DFT results

1. SrZr<sub>2</sub>Pt<sub>2</sub> (I4/mmm, tetragonal): r2SCAN average volume per atom 23.8 Å3/atom
2. ordered GeS<sub>0.5</sub>Se<sub>0.5</sub>Te (Pm, monoclinic): r2SCAN+rVV10 average volume per atom 28.5 Å3/atom
3. VAl (Cm, monoclinic): r2SCAN average volume per atom 14.1 Å3/atom
4. ScBa<sub>2</sub>TaO<sub>6</sub> (Amm2, orthorhombic): LDA (remark: doubtful) average volume per atom 13.5 Å3/atom
5. Al<sub>3</sub>BP<sub>4</sub> (R3m, rhombohedral): vdW-DF-cx average volume per atom 18.7 Å3/atom
6. ordered Ge<sub>0.25</sub>Si<sub>0.75</sub> (Pmm2, orthorhombic): r2SCAN average volume per atom 20.7 Å3/atom
7. beta-cristobalite SiO<sub>2</sub> (I-42d, tetragonal), (001) in-plane biaxial strain of -0.8%: HSE06 average volume per atom 15.3 Å3/atom; vs experimental value: unstrained SiO2 (P3221): volume = 12.58 Å³/atom (298 K, diffraction)
8. Ni2Cu2Sn (I4mm): r2SCAN average volume per atom 12.9 Å3/atom
9. CaMg<sub>3</sub>O<sub>4</sub> (Cmmm, orthorhombic): BEEF-vdW average volume per atom 10.9 Å3/atom
10. MgTe (P4<sub>2</sub>/mnm, tetragonal), at 4 gigapascals: PET-OMat-S (machine-learned potential) average volume per atom 24.8 Å3/atom; vs experimental value: MgTe (P63mc) at ambient pressure: volume = 32.42 Å³/atom (diffraction)
11. BaS<sub>2</sub> (Immm, orthorhombic): WC average volume per atom 29.0 Å3/atom; vs experimental value: BaS2 (C2/c): volume = 29.04 Å³/atom (diffraction)
12. CaCoMnGe<sub>2</sub> (I-4m2, tetragonal): r2SCAN (remark: doubtful) average volume per atom 17.4 Å3/atom
13. SrH<sub>2</sub>PbO<sub>2</sub>BrCl (Cm, monoclinic), ε_[100] = +3%, uniaxial: r2SCAN average volume per atom 19.0 Å3/atom
14. AgTlTe (Pnma), -0.8% biaxial strain in the (001) plane: HSE06 average volume per atom 28.6 Å3/atom; vs experimental value: unstrained AgTlTe (Pnma): volume = 27.63 Å³/atom (diffraction)
15. B<sub>2</sub>NP (P3m1, trigonal), at 16 gigapascals: HSE06 average volume per atom 8.1 Å3/atom
16. NiGa<sub>2</sub>S<sub>4</sub> (I-4, tetragonal): r2SCAN average volume per atom 20.4 Å3/atom
17. InAl3Sb4 (Amm2): LDA average volume per atom 29.6 Å3/atom
18. PtAu (Pm-3m, cubic): EAM (force field) average volume per atom 16.3 Å3/atom
19. SrMgSn2Al (I-4m2): PET-OMAD-S (machine-learned potential) average volume per atom 26.4 Å3/atom
20. Pb3Ge2Si (Imm2): PBEsol average volume per atom 30.7 Å3/atom
21. ordered Hg<sub>0.25</sub>Zn<sub>0.75</sub>S (P-43m, cubic): PBEsol average volume per atom 20.6 Å3/atom
22. LaMgAg (I4/mmm, tetragonal): WC average volume per atom 25.4 Å3/atom
23. BaSrZnAg (F-43m, cubic): LDA average volume per atom 28.5 Å3/atom
24. SrPbP (P4/nmm), at 3 GPa: PBEsol average volume per atom 27.3 Å3/atom